First-principles data

HSE06 gives monoclinic hafnium nickel germanide Hf₄NiGe₄ (110) (space group No. 12) (3.5 Å film) a calculated band gap of 0.00 eV.

r2SCAN predicts that substitutional nitrogen on the carbon site (site 1 of 3) in monoclinic Ge₇Si₄C₃ (space group No. 8) (1 in 9) has a lattice constant a of 6.375 Å, a lattice constant b of 3.602 Å, a lattice constant c of 20.94 Å, a mean distance from the doped site to its nearest neighbour of 1.744 Å and a change in volume per atom of -0.561 %.

PBEsol gives the (010) surface of Ga3Al2As3Sb2 (space group Cm) (4.1 Å film) an electron affinity of 3.75 eV.

N12 gives a neutral Ga-on-Ir antisite (site 1 of 3) in La2Ir4CuGa3 (space group P-4m2) (30-atom cell) a density of states within about 0.4 eV of the Fermi level of 0.500 states/eV per atom.

optB86b-vdW gives a (101) thin film of MnFe₂Al₃ intermetallic (about 8 Å thick ({310} on the underlying cubic axes), with In for the outermost Al) a density of states within about 0.2 eV of the Fermi level of 1.084 states/eV per atom, a spin polarisation near the Fermi level of -52.47 % and a largest spin moment on one atom of 2.724 μB.

vdW-DF gives tetragonal La₂ZrRuAs₂O₂ (space group No. 115) a density of states within about 0.4 eV of the Fermi level of 0.288 states/eV per atom.

B3PW91 predicts that monoclinic SiS₂ (silicon disulfide) (space group No. 15) has a calculated band gap of 4.25 eV.

SevenNet-l3i5 (machine-learned potential) predicts that rhombohedral lanthanum bismuth oxide LaBiO₃ (space group No. 148) has a volume of 17.6 Å³/atom.

WC predicts that substitutional cobalt on the copper site in cubic AgCuAl₆ intermetallic (space group No. 225) (1 in 4) (remark: doubtful: it includes the strain energy of another functional's geometry) has a substitution energy of -0.39 eV.

MACE-MPA-0 (machine-learned potential) predicts that tetragonal barium copper palladium oxide Ba₂CuPd₅O₈ (space group No. 115) has a formation energy of -1.10 eV/atom.

HISS predicts that a neutral Zr-on-Au antisite in Zr2AuAg (space group P4mm) (32-atom cell) has a density of states within about 0.4 eV of the Fermi level of 0.489 states/eV per atom.

r2SCAN+D3(BJ) gives a neutral vacancy on the antimony sublattice (site 1 of 2) in monoclinic ScBiSb₂Te₆ (space group No. 8) (30-atom cell) (remark: doubtful) a net spin moment of the cell of 1.005 μB and a largest spin moment on one atom of 0.122 μB.

HSE06+D3(BJ) predicts that monoclinic hafnium titanium vanadium selenide HfTi₂VSe₈ (space group No. 10) has a magnetic moment of 0.12 μB/atom.

SevenNet-0+D3(BJ) (machine-learned potential) predicts that Ca2CuF8 (space group C2/m) (remark: without LO-TO splitting) has a highest zone-center phonon of 530 cm-1.

PBEsol gives I substituting for Se in Bi4SeS (space group P-3m1) (1 in 6) a substitution energy of -0.45 eV.

MS0 predicts that a neutral aluminum antisite on the gallium site (site 3 of 5) in orthorhombic gallium aluminum antimonide Ga₇AlSb₈ (space group No. 25) (32-atom cell, from the pure elements) (remark: doubtful: it includes the strain energy of another functional's geometry) has a formation energy of -0.21 eV.

HSEsol predicts that the (010) surface of Cd3HgS3Se (space group Cm) (8.4 Å film) has an electron affinity of 4.20 eV.

optB86b-vdW predicts that substitutional copper on the manganese site in cubic manganese iron silicide MnFeSi₂ (space group No. 225) (1 in 8) (remark: doubtful: it includes the strain energy of another functional's geometry) has a substitution energy of 1.06 eV.

LDA gives substitutional platinum on the palladium site in cubic Ti₆PdAu intermetallic (space group No. 200) (1 in 4) (remark: doubtful: it includes the strain energy of another functional's geometry) a substitution energy of -1.25 eV.

r2SCAN predicts that tetragonal CdGa₂O₄ (cadmium gallate) (space group No. 111) has a calculated widest gap near the Fermi level of 2.006 eV and a calculated gap between filled and empty levels of 2.006 eV. Measurements on CdGa2O4 (Fd-3m) find a band gap of 3.5 eV (powder, diffuse reflectance).

r2SCAN predicts that TiMo2RuN4 (space group P-3m1) has a lattice constant a of 2.864 Å and a lattice constant c of 11.11 Å.

r2SCAN+D3(BJ) predicts that trigonal calcium ruthenium oxide CaRu₂O₆ (112̄0) (space group No. 162) (10.4 Å film) has a surface energy of 1.05 J/m2.

r2SCAN gives tetragonal Ba₃EuH₄Cl₄ (space group No. 107) a formation energy of -1.83 eV/atom.

PET-OMat-S (machine-learned potential) predicts that orthorhombic TaNb₂MoW₁₂ intermetallic (space group No. 69) has a bulk modulus of 269 GPa.